DFT results

We ran DFT (r2SCAN) on delta′-Ti2N(001) surface (d_slab = 11.0 Å) and found that its calculated electronic band gap is 0.00 eV.

When LaYAl2O6 in R32 is calculated with PBE0, the calculated electronic band gap is 6.97 eV.

We ran DFT (PBE) on SrTe2 in Pa-3, cubic and found that its calculated electronic band gap is 1.67 eV.

As measured, bulk AgGaSe2 (I-42d) has a band gap of 1.83 eV (polycrystal, 10 K, photoluminescence). When the (110) surface of chalcopyrite AgGaSe2 in I-42d (6.3 Å film) is calculated with PBE0@PBE, the calculated electronic band gap is 2.93 eV.

When TiNbO4 in I-4m2, tetragonal is calculated with HSE03, the calculated electronic band gap is 0.00 eV.

We ran DFT (PBEsol) on SnPbSi4Ge6 in Cm, monoclinic and found that its calculated electronic band gap is 0.00 eV.

In experiments on Ti2O3 (corundum, R-3c), the band gap is 0.2 eV (approximate, semiconducting phase below 390 K). We ran AM05 on Th2S3-type Ti2O3 (remark: doubtful: the gap is so narrow that the bands may be crossed or inverted) and found that its calculated electronic band gap is 0.09 eV.

When a sheet of Bi5SbTe9 is calculated with DFT (LDA), the calculated electronic band gap is 0.73 eV.

When Cu2AgTeS3Cl in Cm, monoclinic is calculated with r2SCAN0, the calculated electronic band gap is 2.68 eV.

We ran HSE06@PBE on MgZnSe2(11-20) surface in R3m, rhombohedral (d_slab = 8.3 Å) and found that its calculated electronic band gap is 3.13 eV.

When a (110) film of W (about 9 Å thick, with Mo for the outermost W) is calculated with DFT (PBEsol), the calculated electronic band gap is 0.00 eV.

Measurements on LaTe (NaCl type, Fm-3m) find a band gap of 0 eV (a metal, no gap). When LaTe in I4/mmm, tetragonal is calculated with DFT (PBE), the calculated electronic band gap is 0.00 eV.

We ran DFT (PBE) on WGe2(001) surface in I4/mmm, tetragonal (d_slab = 8.2 Å) and found that its calculated electronic band gap is 0.00 eV.

In experiments on MgTiO3 (R-3), the band gap is 3.7 eV (298 K). We ran DFT (PBE) on geikielite (MgTiO3) and found that its calculated electronic band gap is 3.64 eV.

When TaAs(100) surface in I41md, tetragonal (d_slab = 8.6 Å) is calculated with HSEsol (remark: doubtful: the step to a band edge, which was taken from another method's bands, may not hold here), the calculated electronic band gap is 0.00 eV.

In the lab, CuInTe2 (I-42d) shows a band gap of 0.97 eV (single crystal, 300 K, direct, n-type, In-annealed, optical absorption). When chalcopyrite CuInTe2 is calculated with DFT (PBEsol) (remark: doubtful: the gap is so narrow that the bands may be crossed or inverted), the calculated electronic band gap is 0.03 eV.

We ran GW (G₀W₀@PBE) on ScAlN2 in P-4m2 and found that its calculated electronic band gap is 3.04 eV.

We ran DFT (r2SCAN) on a sheet of WReS3Te in P21/m, monoclinic (1-layer) and found that its calculated electronic band gap is 0.00 eV.

When a sheet of Sc2Sb2S3Te3 in Cm, monoclinic (1-layer) is calculated with DFT (LDA), the calculated electronic band gap is 0.87 eV.

We ran HSE06+D3(BJ) on Ga3As2Sb(010) surface in Imm2, orthorhombic (d_slab = 12.5 Å) and found that its calculated electronic band gap is 1.23 eV.

When PbO (phase not stated) is measured, the band gap is 2.8 eV. We ran HSE06@PBE on PbO in Pmn21, orthorhombic and found that its calculated electronic band gap is 2.59 eV.

As measured, MgZn2O3 (alloy, P63mc) has a band gap of 3.99 eV (film, optical transmission). We ran HSE06@PBE on MgZn2O3(010) surface in Imm2, orthorhombic (d_slab = 9.7 Å) and found that its calculated electronic band gap is 3.51 eV.

In experiments on bulk PbWO4 (I41/a), the optical gap is 4.3 eV (exciton peak from polarized reflectivity). We ran DFT (r2SCAN) on the (001) surface of scheelite-type PbWO4 in I41/a (9.0 Å film) and found that its calculated electronic band gap is 3.56 eV.

In the lab, bulk OsSi (cubic, P213) shows a band gap of 0.34 eV. When FeSi-type OsSi(001) surface in P213, cubic (d_slab = 4.8 Å) is calculated with DFT (PBEsol), the calculated electronic band gap is 0.00 eV.

We ran mBJ on BAlAs2 in P3m1 and found that its calculated electronic band gap is 0.80 eV.

When RuIn3 in P42/mnm, tetragonal is calculated with TPSS, the calculated electronic band gap is 0.19 eV.

When Mg2CdHg2S5 in I-4m2, tetragonal is calculated with PBE+D3, the calculated electronic band gap is 1.12 eV.

When bulk TiO2 (rutile, P42/mnm) is measured, the band gap is 3.0 eV (bulk). We ran RPBE on the (110) surface of rutile TiO2 in P42/mnm (9.9 Å film) and found that its calculated electronic band gap is 1.30 eV.

As measured, GeS (Pnma) has a band gap of 1.6 eV (nanostructure, 60 layers, absorption edge). We ran DFT (LDA) on a sheet of orthorhombic GeS (1-layer) and found that its calculated electronic band gap is 1.65 eV.

We ran DFT (r2SCAN) on InGa4As2P3 in P1 and found that its calculated electronic band gap is 1.59 eV.

We ran DFT (PBEsol) on In3AsSb2(100) surface in I-4m2, tetragonal (d_slab = 4.5 Å) and found that its calculated electronic band gap is 0.86 eV.

Experiment gives bulk SiO2 (amorphous) a band gap of 8.9 eV (approximate). When β-cristobalite SiO2(110) surface in I-42d, tetragonal (d_slab = 12.5 Å) is calculated with PBE+D4, the calculated electronic band gap is 4.47 eV.